First-principles data

crystal	symmetry	case	lab value	method	remark	result
rhombohedral Li3SSe3Ta	R3m	-	-	LDA	-	formation energy -1.02 eV per atom
trigonal Bi2O6U	P-3m1	+2% biaxial strain in the (0001) plane	-	SevenNet-0+D3(BJ) (machine-learned potential)	-	volume 14.2 Å³ per atom
tetragonal Mo5NbTi2	P4_2/mmc	-	-	PBEsol	-	formation energy -0.11 eV per atom
trigonal Co2Ir	P-3m1	+2.4% biaxial strain in the (0001) plane, other dimensions held	-	LDA	-	magnetic moment 0.00 μB per atom
Mn2NiSn	P4/mmm	-	Mn2NiSn (alloy, Fm-3m): saturation moment per atom = 0.7 μB (3 K, SQUID M(H) extrapolated from 7 T to zero field)	HISS	doubtful: it relaxed to a cell whose proportions differ from the given one's by over 8%	magnetic moment 2.42 μB per atom
rhombohedral As4GaIn4P	R3m	-	-	PBEsol	-	volume 26.6 Å³ per atom
tetragonal CrPPt5	P4/mmm	spins 120° spiral	-	LDA	-	density of states within about 0.4 eV of the Fermi level 0.794 states/eV per atom; largest spin moment on one atom 2.792 μB; energy relative to the parallel start 97.16 meV per Cr atom
orthorhombic AuCu7Pt	Imm2	+0.8% biaxial strain in the (100) plane	-	r2SCAN	-	longest distance from Au to its first shell of neighbours 2.700 Å; strain normal to the (100) plane -0.822 %
tetragonal Co5Hf4Zr	P4/mmm	-	-	optB88-vdW	doubtful	density of states within about 0.2 eV of the Fermi level 1.073 states/eV per atom; spin polarisation near the Fermi level -13.64 %
cubic AlIrMgRh	F-43m	+1% biaxial strain in the (001) plane	-	SOGGA	-	density of states within about 0.2 eV of the Fermi level 0.270 states/eV per atom; mean Fermi velocity 9.160 10⁵ m/s; energy relative to the unstrained cell 2.877 meV/atom; mean in-plane stress, positive in tension 3.452 GPa
tetragonal Ba4Bi2S	I4/mmm	-	-	MACE-MPA-0+D3(BJ) (machine-learned potential)	without LO-TO splitting	highest zone-center phonon 256 cm⁻¹
orthorhombic Al2In3P3Sb2	Imm2	-1% uniaxial strain along [100]	-	GW (G0W0@HSE06)	-	calculated smallest direct gap 1.329 eV
cubic CoH6Rb3	Fm-3m	-1.2% biaxial strain in the (111) plane	-	r2SCAN	-	volume 15.1 Å³ per atom
tetragonal CrIr2Ni9	P4/mmm	on the lattice of CrFe2Ni9	-	r2SCAN	-	bulk modulus 273 GPa
monoclinic Cd2O8SnTi2	C2/m	-	-	HSE06+BSE	-	binding energy of the lowest direct exciton 0.976 eV; energy of the lowest bright exciton 3.699 eV; refractive index at 589 nm with excitons 2.205
tetragonal CdK2Sb2Sr	P-4m2	-	-	HSE06	-	density 3.879 g/cm³; mean distance to the nearest neighbour 3.310 Å; lattice constant a 5.128 Å; lattice constant c 8.495 Å; mean distance from the K site to its 9 nearest neighbours 3.866 Å
In5AlP4Sb2	P3m1	on the lattice of In5AlAs4Sb2	-	r2SCAN	-	bulk modulus 43 GPa
powellite (calcium molybdate)	-	-	-	HSE06	-	electron effective mass 2.36 electron masses
Mn2Fe4SiGe	P4/mmm	-	-	PBEsol	-	density of states within about 0.2 eV of the Fermi level 0.964 states/eV per atom; spin polarisation near the Fermi level 96.68 %; shear modulus (Hill average) 75.41 GPa; Young's modulus (Hill average) 205.8 GPa; elastic constant C11 436.4 GPa; elastic constant C12 82.43 GPa
rhombohedral Ag3AuS2	R32	-	-	r2SCAN	-	bulk modulus 48 GPa
blue gold (AuIn2)	-	-	-	LDA	-	density of states within about 0.2 eV of the Fermi level 0.343 states/eV per atom; mean Fermi velocity 11.66 10⁵ m/s
tetragonal Ge2SeTe	P4/mmm	+0.5% uniaxial strain along [110]	-	r²SCAN+rVV10	-	mean transverse strain 0.005 %
orthorhombic aluminum telluride	Imm2	-	-	GLLB-SC	doubtful	electron effective mass 0.36 electron masses
orthorhombic ClCs2I3Mg	Immm	-	-	BEEF-vdW	-	volume 44.2 Å³ per atom